First-principles data

C₆N₄ (#14) | rVV10 | volume: 14.9 Å^3/atom
Sc3Hf2TaPt6 (Cmmm) | SevenNet-l3i5 (machine-learned potential) | minimum optical phonon frequency ω_min at the Γ point (imaginary modes negative): -45.59 cm-1
CrMo₅ (#12), [010] axis strained uniaxially by +0.5% | r²SCAN | electronic DOS in a window of about ±0.2 eV centered on the Fermi energy: 0.581 states/eV per atom | E(ε) − E(0): 0.438 meV/atom | tension-positive uniaxial stress: 2.041 GPa
MoNb₃C₂N₂ (#156) | SCAN | electronic DOS in a window of about ±0.2 eV centered on the Fermi energy: 0.266 states/eV per atom
LuLaO₃ (#156) | r²SCAN | volume: 14.6 Å^3/atom
MnCrV₄ (#123), +1.2% (100) biaxial strain | r²SCAN | volume: 12.5 Å^3/atom
Al₃Ni₅ (#65) | HSE06 | electronic DOS in a window of about ±0.2 eV centered on the Fermi energy: 0.291 states/eV per atom
AuIrHf (#63) | PBEsol | Debye temperature from elastic constants: 246.2 K
NiCo₂Mn (#119) | SevenNet-l3i5 (machine-learned potential) | bulk modulus B_0: 189 GPa
Zr₄Sr₄O₁₁ (#38) | vdW-DF-cx (remark: doubtful: the gap is so narrow that the bands may be crossed or inverted) | computed lowest direct band-gap energy E_dir: 0.289 eV
IrTi (#123), [001] axis strained uniaxially by -1.6% | HSE06 | computed band gap: 0.00 eV [observed: unstrained IrTi (phase not stated): band gap = 0 eV (a metal, no gap)]
monoclinic L-histidine (C₆H₉N₃O₂) | HSE12s | m_e*: 3.17 mₑ
CaRb₂Br₂I₂ (#139) | PBEsol | shear modulus (VRH average): 6.59 GPa | Hill-averaged Young's modulus: 17.25 GPa | elastic constant C11: 36.79 GPa | elastic constant C12: 6.17 GPa | elastic constant C13: 6.17 GPa
SnSe2 (I4/mcm) | r²SCAN+rVV10 | computed band gap: 0.00 eV [observed: SnSe2 (P-3m1): band gap = 1.2 eV (300 K, optical absorption)]
MnCoB2 (Pmc21), at 2 GPa | PBEsol | length of lattice vector a: 2.992 Å | lattice parameter b: 3.946 Å | unit cell dimension c: 5.262 Å | calculated density: 7.243 g/cm3 | mean nearest-neighbour distance: 1.952 Å | distance from cobalt to the closest atom in its first coordination shell: 2.081 Å
ZrTiMo2S8 (P-6m2) | MS-B86bl (remark: doubtful: it includes the strain energy of another functional's geometry) | heat of formation: -0.92 eV atom⁻¹
Ga3Al2N3P2 (Cm) | PET-OMat-S (machine-learned potential) | heat of formation: -0.54 eV atom⁻¹
H₄PdO₂I₂ (#53), under 2.5 GPa pressure | GW (G0W0@r²SCAN) | computed lowest direct band-gap energy E_dir: 1.733 eV | median energy of optical transitions: 4.337 eV
Ga₅RuU (#123), [001] axis strained uniaxially by +1.6% | PBEsol | computed band gap: 0.00 eV
Hg₂Mg₂S₃Se (#35) | PBEsol | volume: 24.8 Å^3/atom
InNbTaC (#164) | MACE-MPA-0 (machine-learned potential) | bulk modulus B_0: 168 GPa
CoPd₂ZrSi₄ (#6) | OFR2 (remark: doubtful: it includes the strain energy of another functional's geometry) | heat of formation: -0.50 eV atom⁻¹
ZrMo2SiC4 (P3m1) | MS2 (remark: doubtful: it includes the strain energy of another functional's geometry) | heat of formation: 0.20 eV atom⁻¹
TaNbS4 (R3m) | r²SCAN (remark: doubtful: it includes the strain energy of another functional's geometry) | heat of formation: -1.20 eV atom⁻¹
V₆Hf₂SiGe₃ (#5) | PBEsol | power reflection coefficient at 589 nm: 55.94 % | RI at 589 nm: 3.202 | RI at 193 nm: 1.957 | k (193 nm): 2.444
Ta5W4Mo (P4/mmm) | EAM (force field) (remark: without LO-TO splitting) | highest phonon wavenumber at q = 0 (without LO–TO splitting): 204 cm-1
SnNi₆Ca₂C (#166), -1.2% (0001) biaxial strain | r²SCAN (remark: doubtful: the average over energy may be far from the value at the Fermi level itself, and can even change the other way) | electronic DOS in a window of about ±0.2 eV centered on the Fermi energy: 0.486 states/eV per atom
AlScCs₂C₄O₁₂ (#2) | r²SCAN (remark: doubtful) | m_e*: 1.90 mₑ
RuMo₅Ge₂ (#115) | MACE-MPA-0 (machine-learned potential) (remark: without LO-TO splitting) | highest phonon wavenumber at q = 0 (without LO–TO splitting): 254 cm-1
ScGe₃O₆H₃ (#160) | LDA | computed band gap: 1.85 eV
γ-InSe | HSE06+D3 | volume: 30.1 Å^3/atom
COTe (#160), under 2 GPa pressure | HISS | m_e*: 0.77 mₑ